DFT results

crystal	symmetry	theory	volume per atom [Å3/atom]	measured
kosmochlor (NaCrSi₂O₆)	-	PBEsol	10.5	volume = 10.50 Å³/atom (297 K, diffraction)
thorium silicide (Th₃Si₂)	P4/mbm, #127	MS2	24.8	volume = 25.50 Å³/atom (diffraction)
rhombohedral perovskite CsGeBr₃	-	LDA	31.2	-
cobalt manganese germanide (Co₂MnGe)	Fm-3m, #225	B3LYP	12.1	-
potassium boride (KB₆)	Pm-3m, #221	HSE06	10.6	-
SrSeO4	P21/c	r2SCAN+rVV10	14.3	volume = 14.52 Å³/atom (diffraction)
dysprosium nickel antimonide (DyNiSb)	F-43m, #216	BLYP	22.6	volume = 20.92 Å³/atom (diffraction)
cobalt tin sulfide (Co₃Sn₂S₂)	R-3m, #166	revPBE	16.1	volume = 15.54 Å³/atom (diffraction)
HoB2	P6/mmm	r²SCAN	11.9	volume = 11.85 Å³/atom (diffraction)
CeSi	Pnma	AM05	22.2	volume = 24.42 Å³/atom (diffraction)
B10 Ba2 O17	P-1, #2	r2SCANh	10.7	volume = 10.64 Å³/atom (296 K, diffraction)
Fe2GeO4	Fd-3m	r2SCAN+D4	10.4	volume = 10.63 Å³/atom (diffraction)
In6S7	P21/m	r²SCAN	23.5	volume = 22.86 Å³/atom (diffraction)
Ba2EuSbO6	Fm-3m	r²SCAN	15.4	volume = 15.29 Å³/atom (diffraction)
lithium platinum boride (Li₂Pt₃B)	P4₃32, #212	LDA	12.5	volume = 12.84 Å³/atom (diffraction)
Cu2Sb-type Mn₂Sb	-	PBE+U	22.1	volume = 18.17 Å³/atom (diffraction)
orthorhombic CaCl2	Pnnm	PBE0	28.8	volume = 28.09 Å³/atom (diffraction)
CaBi₂ intermetallic	Cmcm, #63	PBEsol	29.8	volume = 30.82 Å³/atom (diffraction)
CeNi₂Al₃ intermetallic	P6/mmm, #191	vdW-DF-cx	16.0	-
rubidium terbium selenide (RbTbSe₂)	R-3m, #166	B3LYP	32.3	volume = 30.37 Å³/atom (153 K, diffraction)
MgAl₂O₄ spinel	-	MACE-MPA-0 (a learned potential that was trained on PBE), at its own relaxed structure and not DFT's	9.7	volume = 9.42 Å³/atom (diffraction)
H1 Li1 O1	P4/nmm, #129	BEEF-vdW	10.1	volume = 9.08 Å³/atom (diffraction)
AlB2-type YB₂	-	HSE06	12.0	volume = 11.98 Å³/atom (diffraction)
calcium boride (CaB₆)	Pm-3m, #221	optB88-vdW	10.1	volume = 10.17 Å³/atom (diffraction)